{"compound": "rhombohedral SiO2 (silica)", "space_group": "#155", "method": "WC", "calculated lowest direct bandgap [eV]": 6.349, "measured": "SiO2 (P42/mnm): optical gap = 8.75 eV (single crystal, 290 K, optical absorption threshold)"}
{"compound": "(010) monoclinic NbVO5 surface", "space_group": "#8", "system": "7.4 Å thick layer", "method": "GGA-PBE", "calculated lowest direct bandgap [eV]": 2.053}
{"compound": "CdBe4Se5", "space_group": "I-4m2", "system": "(100) surface, 7.4 Å film", "method": "LAK", "calculated lowest direct bandgap [eV]": 2.506}
{"compound": "(11-20) trigonal Cs4RhCuC4 surface", "space_group": "#164", "system": "5.6 Å thick layer", "method": "DFT-LDA", "remark": "doubtful", "calculated lowest direct bandgap [eV]": 0.969}